| compound | space group | case | measured | functional | mean atomic volume [Å³ per atom] |
|---|---|---|---|---|---|
| Ni3N | P6322 | +2.4% biaxial strain in the (10-10) plane | - | HSE06 | 9.8 |
| AgAlS2 | #115 | - | AgAlS2 (P3m1): volume = 18.14 Å³/atom (diffraction) | MACE-MPA-0+D3(BJ) (machine-learned potential) | 20.7 |
| Sn3InO | Pm-3m | +1% biaxial strain in the (001) plane | - | r2SCAN | 23.3 |
| NaLiZnPbSe4 | #7 | - | - | PBEsol | 27.4 |
| Mg2PbSeS2 | #12 | - | - | r2SCAN | 21.5 |
| CaNbB4 | P6/mmm | - | - | WC | 10.3 |
| ordered Hg0.2Zn0.8Se0.2Te0.8 | #8 | ε_biax = +1.5% in the (001) plane | - | PBEsol | 28.2 |
| CdNbPt2 | #123 | - | - | HSE06 | 16.5 |